Calculated properties

According to MACE-MPA-0 (machine-learned potential), K2PbO2 (Immm) has a mean atomic volume of 23.4 Å3/atom.

According to DFT (PBEsol), Si₄TaTi₂Zr (Pmm2) (pressurized to 9 GPa) has a mean atomic volume of 14.5 Å3/atom.

At the SevenNet-0 (machine-learned potential) level, As₂Ru₂Sr (I4/mmm) (under uniaxial strain of -1% in the [100] direction) shows a mean atomic volume of 20.1 Å3/atom.

At the DFT (PBEsol) level, barium germanate (Amm2) shows a mean atomic volume of 13.9 Å3/atom.

According to r2SCAN meta-GGA, AgSe₂Tl (I4̄m2) has a mean atomic volume of 25.3 Å3/atom. As measured, AgSe2Tl (P-31m) has a volume of 28.01 Å³/atom (diffraction).

At the PET-OMAD-S (machine-learned potential) level, zinc-blende CdTe (F-43m) shows a mean atomic volume of 34.3 Å3/atom. When CdTe (F-43m) is measured, the volume is 34.01 Å³/atom (diffraction).

According to PBE+U, MnNiSiO4 (Pnma) has a mean atomic volume of 11.1 Å3/atom.

At the DFT-LDA level, IrPdSi (P6̄2m) shows a mean atomic volume of 13.7 Å3/atom.

According to DFT-LDA, Al₄N₅Y (I4/m) has a mean atomic volume of 9.5 Å3/atom.

According to r2SCAN meta-GGA, Cs₂F₁₂Zn₃Zr (R3̄m) (+1.2% (0001) biaxial strain) has a mean atomic volume of 17.2 Å3/atom.

According to DFT (PBE), full-Heusler Co₂FeIn has a mean atomic volume of 13.4 Å3/atom. Experimentally, it has a volume of 11.67 Å³/atom (diffraction).

According to vdW-DF-cx, CoCu₂ (I4/mmm) (+2% (110) biaxial strain) has a mean atomic volume of 11.3 Å3/atom.

At the DFT (PBEsol) level, NiV2O6 (P-1) (-2% uniaxial strain along [001]) shows a mean atomic volume of 10.4 Å3/atom. Experiment gives unstrained NiV2O6 (P-1) a volume of 10.88 Å³/atom (diffraction).

At the r2SCAN meta-GGA level, wolframite indium tantalate shows a mean atomic volume of 12.1 Å3/atom. Experiment gives it a volume of 11.98 Å³/atom (diffraction).

At the GFN1-xTB (tight binding) level, C₄Si₃Sn (P3m1) (+3% (0001) biaxial strain) shows a mean atomic volume of 12.3 Å3/atom.

At the DFT-LDA level, europium titanium oxide (I4/mcm) (+1.2% (001) biaxial strain) shows a mean atomic volume of 11.4 Å3/atom. Experiment gives unstrained EuTiO3 (Pm-3m) a volume of 11.91 Å³/atom (diffraction).

At the DFT (PBEsol) level, GeSiO4 (P-6m2) (at 4 GPa) shows a mean atomic volume of 18.8 Å3/atom.

According to DFT (PBE), HfTaSi (Amm2) has a mean atomic volume of 17.6 Å3/atom.

According to DFT (PBEsol), Ge₃N₈Si₃ (C2) (-3% (001) biaxial strain) has a mean atomic volume of 10.0 Å3/atom.

According to Stillinger-Weber (force field), Zn3CdTe4 (P63mc) has a mean atomic volume of 29.7 Å3/atom.

According to Tersoff (force field), 3C-silicon carbide (-0.5% (111) biaxial strain) has a mean atomic volume of 10.0 Å3/atom. Measurements on unstrained SiC (F-43m) find a volume of 10.35 Å³/atom (diffraction).

At the GFN1-xTB (tight binding) level, GeSi₄Sn (Cm) shows a mean atomic volume of 25.7 Å3/atom.

According to DFT (PBEsol), N₆NbTa₃V₂ (P321) has a mean atomic volume of 10.5 Å3/atom.

According to PET-MAD-S 1.6 (machine-learned potential), N₈Nb₄Ta₃Zr (P3m1) (+0.5% (0001) biaxial strain) has a mean atomic volume of 10.9 Å3/atom.

At the DFT (PBEsol) level, thortveitite-type indium disilicate (pressurized to 12 GPa) shows a mean atomic volume of 11.3 Å3/atom. As measured, In2Si2O7 (C2/m) at ambient pressure has a volume of 11.89 Å³/atom (300 K, diffraction).

According to DFT-LDA, zincblende gallium antimonide (F4̄3m) has a mean atomic volume of 27.8 Å3/atom.

At the DFT (PBEsol) level, cubic SrF2 (Fm-3m) shows a mean atomic volume of 16.0 Å3/atom. In experiments on it, the volume is 15.54 Å³/atom (diffraction).

At the rigid-ion Morse (force field) level, theta-aluminium oxide (under uniaxial strain of +1.6% in the [010] direction) shows a mean atomic volume of 9.0 Å3/atom. Measurements on unstrained Al2O3 (C2/m) find a volume of 9.37 Å³/atom (diffraction).

At the PBEsol+D3 level, Ga₃InSe₄ (P3m1) (-1.5% (0001) biaxial strain) shows a mean atomic volume of 24.2 Å3/atom.

According to DFT-LDA, C₂NbV (P6̄m2) (pressurized to 15 GPa) has a mean atomic volume of 9.6 Å3/atom.

At the DFT (PBEsol) level, CoPtSi4 (R-3m) shows a mean atomic volume of 14.1 Å3/atom.

At the rigid-ion Morse (force field) level, Sn3SiO8 (C2/m) (-1% biaxial strain in the (001) plane) shows a mean atomic volume of 10.9 Å3/atom.